Calculations on C2H6Mg (space group P21/c) with DFT-LDA (remark: doubtful: it includes the strain energy of another functional's geometry) yield a formation energy of -0.2 eV per atom.
With rVV10, we obtain for ScAgSe2 (space group R-3m) a formation energy of -1.0 eV per atom.
Calculations on BaLaTe$_2$F (space group P4/nmm, tetragonal) with PET-MAD-S 1.6+D3(BJ) (machine-learned potential) yield a formation energy of -2.6 eV per atom.
Calculations on TaSn (space group F-43m) with r2SCAN meta-GGA yield a formation energy of 1.6 eV per atom.
With r2SCAN meta-GGA, we obtain for Y4InGaN2 (space group P-6m2) a formation energy of -1.2 eV per atom.
With HSE06 hybrid DFT, we obtain for CaCu$_2$Se$_2$ (space group P$\bar{3}$m1, trigonal) a formation energy of -1.0 eV per atom.
With DFT-LDA, we obtain for A15 triniobium aluminide (space group Pm$\bar{3}$n, cubic) a formation energy of -0.2 eV per atom. In the lab, Nb3Al (Pm-3n) shows a formation enthalpy of -77 kJ/mol (powder, 298 K, Knudsen effusion vapour pressure).
Calculations on RhNi3Cu3Al (space group R3m) with MACE-MPA-0 (machine-learned potential) yield a formation energy of -0.1 eV per atom.
With OFR2, we obtain for YCuZnGa$_2$ (space group I4mm, tetragonal) (remark: doubtful: it includes the strain energy of another functional's geometry) a formation energy of -0.5 eV per atom.
With DFT (PBEsol), we obtain for Tl2Ti2O7 (space group C2/m) a formation energy of -2.0 eV per atom.
With r2SCAN meta-GGA, we obtain for Nd$_3$FeSn (space group Pm$\bar{3}$m, cubic) (remark: doubtful) a formation energy of 0.0 eV per atom.
With r2SCAN meta-GGA, we obtain for CdSc$_4$Ir$_2$ (space group R$\bar{3}$m, rhombohedral) a formation energy of -0.8 eV per atom.